| Formula | Symmetry | Case | Method | Remark | Result | measured |
|---|---|---|---|---|---|---|
| ordered CdGe0.5Si0.5O3 | R3 | +2.4% [0001] uniaxial strain, lateral dimensions fixed | r2SCAN | - | static permittivity 13.3 | - |
| ordered HgS0.4Se0.6 | I-4m2 | - | PBE | - | energy of formation -0.17 eV per atom | - |
| RbTlBi2O4 | C2 | -1% uniaxial strain along [100] | MACE-MPA-0 (machine-learned potential) | - | volume 25.3 Å³ per atom | - |
| HgI4Pb | P3m1 | - | PET-OMat-S+D3(BJ) (machine-learned potential) | - | volume 38.7 Å³ per atom | - |
| AgAu2Ga | P-6m2 | - | SevenNet-l3i5 (machine-learned potential) | doubtful: it relaxed to a cell whose proportions differ from the given one's by over 8% | shear modulus (Hill average) 11.54 GPa; Young's modulus (Hill average) 33.28 GPa; elastic constant C11 94.00 GPa; elastic constant C12 84.49 GPa; elastic constant C13 102.8 GPa; elastic constant C33 173.7 GPa | - |
| hcp elemental silver | P6_3/mmc | ε_biax = +2.4% in the (10-10) plane, all other strains zero | PBEsol | - | lowest optical phonon at the zone centre (negative if imaginary) 61.25 cm⁻¹ | - |
| Si6Ta2W | C222 | - | LAK | - | density of states within about 0.2 eV of the Fermi level 0.251 states/eV per atom | - |
| HfN3VZr | Imm2 | +2% biaxial strain parallel to (001) | LDA (VWN) | - | net moment 0.15 μB per atom | - |
| Li7TaAs4 | C2/c | - | PET-OMat-S+D3(BJ) (machine-learned potential) | - | shear modulus (Hill average) 27.92 GPa; Young's modulus (Hill average) 69.04 GPa; Poisson's ratio (Hill average) 0.236; longitudinal speed of sound in a polycrystal 4.388 km/s; transverse speed of sound in a polycrystal 2.578 km/s; elastic Debye temperature 328.1 K | - |
| Al2NP | P3m1 | +1.5% biaxial strain in the (0001) plane, other dimensions held | PBEsol | - | energy relative to the unstrained cell 5.320 meV/atom; mean in-plane stress, positive in tension 3.736 GPa | - |
| NiAs-type PtSn | P6_3/mmc | uniaxial strain ∥ [11-20]: +1% | PBE | - | calculated band gap 0.00 eV | unstrained PtSn (B8_1, P63/mmc): band gap 0 eV (a metal, no gap) |
| Ge2InSbTe5 | P3m1 | -2.4% biaxial strain parallel to (0001) | rVV10 | - | density of states within about 0.4 eV of the Fermi level 0.290 states/eV per atom; energy relative to the unstrained cell 7.430 meV/atom; mean in-plane stress, positive in tension -1.548 GPa | - |
| Ba2O9SrTi3 | Cmmm | uniaxial strain ∥ [100]: +2.4% | PBEsol | - | volume 12.5 Å³ per atom | - |
| O6Pb2SnTi | P4/mmm | pressurized to 9 GPa | PBEsol | - | lattice constant a 3.948 Å; lattice constant c 7.850 Å; density 9.190 g/cm³; mean distance to the nearest neighbour 2.101 Å | - |
| YbPd2Pb2 | I4/mmm | at 4.5 GPa | RPBE | - | density of states within about 0.2 eV of the Fermi level 0.858 states/eV per atom | - |
| Sc5AlN6 | C2/m | +1.5% uniaxial strain along [100] | r2SCAN | - | lattice constant a 16.53 Å; lattice constant b 3.136 Å; lattice constant c 5.443 Å; density 4.198 g/cm³; mean distance to the nearest neighbour 2.194 Å; shortest distance from Sc to its first shell of neighbours 2.205 Å | - |
| C2CrTi | R-3m | +0.8% biaxial strain parallel to (0001) | PET-MAD-S 1.6 (machine-learned potential) | - | energy relative to the unstrained cell 1.961 meV/atom; mean in-plane stress, positive in tension 4.235 GPa | - |
| greenockite (cadmium(II) sulfide) | - | - | LDA | - | energy of formation -0.67 eV per atom | formation enthalpy -162 kJ/mol (α (hexagonal), 298 K) |
| CSi11 | P3m1 | - | PBEsol | - | density of states within about 0.4 eV of the Fermi level 0.090 states/eV per atom | - |
| Al2O6PbTi | I-42m | - | PBE | - | volume 10.4 Å³ per atom | - |
| HfMo | Pm-3m | - | PBEsol | without LO-TO splitting | top optical phonon 179 cm⁻¹ | - |
| As4IKO6 | P6/mmm | - | PET-OMat-S (machine-learned potential) | - | volume 19.9 Å³ per atom | volume 18.45 Å³/atom (diffraction) |
| Al3AsP2 | P3m1 | - | SevenNet-l3i5 (machine-learned potential) | - | elastic constant C44 32.71 GPa | - |
| corundum-type indium sesquioxide | - | -2% biaxial strain parallel to (0001) | HSE06@PBE | - | calculated band gap 2.80 eV | unstrained In2O3 (corundum type, R-3c): band gap 3.0 eV (approximate) |